According to HSE06@PBE, the (001) B1 lithium bromide surface (16.5 Å thick layer) has a calculated band gap of 5.99 eV. In the lab, bulk LiBr (Fm-3m) shows a band gap of 7.9 eV.

According to PBE+D3(BJ), Cd3ZnTe3Se in R3m has a calculated band gap of 0.56 eV.

At the revPBE level, CaZnF4 in P4/mmm shows a calculated band gap of 4.50 eV.

At the HSE06@PBE level, the (100) ordered Sn0.25Si0.75 surface in Pmn21 (H-passivated thin film, t = 6.0 Å) shows a calculated band gap of 2.04 eV.

According to PBE+D3(BJ), ZnCdC2O6 in R-3 has a calculated band gap of 3.37 eV.

According to HSE06, Sc2GaBAl4N8 in I-4m2 has a calculated band gap of 3.90 eV.

At the WC level, the (100) LaPd2Ge2 surface in I4/mmm (4.4 Å thick layer) shows a calculated band gap of 0.00 eV. As measured, bulk LaPd2Ge2 (I4/mmm) has a band gap of 0 eV (a metal, no gap).

According to HSE06@PBE, rutile tin(IV) oxide has a calculated band gap of 2.38 eV. In the lab, it shows a band gap of 3.5 eV (approximate).

At the GGA-PBEsol level, the (100) Al3As2Bi surface in I-4m2 (4.2 Å thick layer) shows a calculated band gap of 1.02 eV.

According to HSE06, the (11-20) lithium gallium diselenide surface in R3m (16.2 Å thick layer) has a calculated band gap of 1.60 eV. As measured, bulk LiGaSe2 (Pna21) has a band gap of 3.13 eV (295 K, optical transmittance).

At the r²SCAN level, the (010) BiSbTe4 surface in C2/m (4.6 Å thick layer) shows a calculated band gap of 0.54 eV.

At the HSE06@PBE level, a sheet of CaSnF2I2 in P4mm (2 layers) shows a calculated band gap of 2.62 eV.

According to GGA-PBE, the (010) TiAl2 surface in Cmmm (18.2 Å thick layer) has a calculated band gap of 0.00 eV.

According to HSE06@PBE, the (010) surface of YIn2GaN4 in Cm (7.1 Å film) has a calculated band gap of 1.87 eV.

According to PBE0@PBE, sphalerite-type cadmium(II) selenide has a calculated band gap of 2.09 eV. As measured, it has a band gap of 1.7 eV (zincblende, 300 K).

At the optB88-vdW level, the (11-20) surface of delafossite CuGaO2 in R-3m (4.5 Å film) shows a calculated band gap of 0.54 eV. In experiments on bulk CuGaO2 (R-3m), the band gap is 2.55 eV (powder, optical absorption).

At the vdW-DF-cx level, AgSiF6 in P-1 shows a calculated band gap of 0.00 eV.

According to r²SCAN+rVV10, InGaS3 in C2/m has a calculated band gap of 1.25 eV. When InGaS3 (P61) is measured, the band gap is 2.73 eV (imaging spectroscopic ellipsometry).

At the HSE06@PBE level, a sheet of r-boron nitride (layer count 1) shows a calculated band gap of 5.65 eV. As measured, BN (R3m) has an optical gap of 6.15 eV (film, 1 layer, 4 K, deep-UV reflectance contrast).

At the HSE06@PBE level, HfSnSi2O8 in Fmm2 shows a calculated band gap of 5.31 eV.

At the HSE06 level, a (010) film of TaTiSi2 (slab thickness of about 10 Å, surface indexed in the ordered cell) shows a calculated band gap of 0.00 eV.

At the HSE06 level, MgCdSe2O8 in C2/m shows a calculated band gap of 4.15 eV.

According to r²SCAN, In3GaSb2N2 in Pm has a calculated band gap of 0.00 eV.

According to GGA-PBEsol, a (10-10) film of Ta2NbP3 (film thickness ca. 10 Å, Miller–Bravais indices {11-20} in the underlying hexagonal lattice) has a calculated band gap of 0.00 eV.